GGA-PBEsol run on L12 LuAl3 [Pm-3m] finished: cell volume per atom = 17.8 Å³/atom
DFT-LDA run on Ga3AlAs4 [#160] finished: cell volume per atom = 22.1 Å³/atom
GGA-PBE run on rock-salt lead selenide, at 6 GPa finished: cell volume per atom = 27.0 Å³/atom; vs experiment: PbSe (Fm-3m) at ambient pressure: volume = 28.45 Å³/atom (120 K, diffraction)
DFT-LDA run on TiNi2B [#225] finished: cell volume per atom = 10.0 Å³/atom
MACE-MPA-0 (machine-learned potential) run on alpha-GeTe [R3m], -1% biaxial strain in the (0001) plane finished: cell volume per atom = 28.4 Å³/atom; vs experiment: unstrained GeTe (Fm-3m): volume = 27.16 Å³/atom (diffraction)
PET-OMat-S (machine-learned potential) run on NbWRhAl [#99] finished: cell volume per atom = 15.8 Å³/atom
GGA-PBEsol run on rock-salt magnesium selenide finished: cell volume per atom = 20.2 Å³/atom
GGA-PBE run on w-boron nitride finished: cell volume per atom = 6.0 Å³/atom; vs experiment: BN (F-43m): volume = 5.91 Å³/atom (diffraction)
SCAN run on LiGaGe [F-43m] finished: cell volume per atom = 17.7 Å³/atom; vs experiment: LiGaGe (P63mc): volume = 17.07 Å³/atom (diffraction)
PET-OMat-S (machine-learned potential) run on cubic ceria, at 10 GPa finished: cell volume per atom = 12.9 Å³/atom; vs experiment: CeO2 (Fm-3m) at ambient pressure: volume = 13.20 Å³/atom (diffraction)
vdW-DF-cx run on GaAlN2 [#156] finished: cell volume per atom = 11.0 Å³/atom
GGA-PBEsol run on marcasite-type ruthenium ditelluride finished: cell volume per atom = 22.8 Å³/atom; vs experiment: volume = 22.66 Å³/atom (diffraction)
DFT-LDA run on OsAl [Pm-3m] finished: cell volume per atom = 13.1 Å³/atom
GGA-PBEsol run on BeZnSeTe [P3m1] finished: cell volume per atom = 22.2 Å³/atom
GGA-PBE run on HfZrSi2O8 [I-4m2] finished: cell volume per atom = 11.1 Å³/atom
PET-OMAD-S (machine-learned potential) run on RhNiAl2 [P4/mmm] finished: cell volume per atom = 12.5 Å³/atom